Computed values

compound & symmetry & system & method & remark & volume per atom [A^3/atom] & lab value \\
\hline
Na3ScAs2 (sodium scandium arsenide) & Cmmm & - & DFT-PBEsol & - & 29.2 & - \\
Ni2PBr & R3m & - & SevenNet-l3i5 (machine-learned potential) & doubtful: it relaxed to a cell whose proportions differ from the given one's by over 8% & 18.1 & - \\
ScAuSi (scandium gold silicide) & P-6m2 & - & PET-MAD-S 1.6 (machine-learned potential) & - & 17.7 & volume 17.42 Å³/atom (diffraction) \\
TiMo2NbS8 (titanium molybdenum niobium sulfide) & P3m1 & -3% uniaxial strain along [1-100] & PBE+D3(BJ) & - & 17.5 & - \\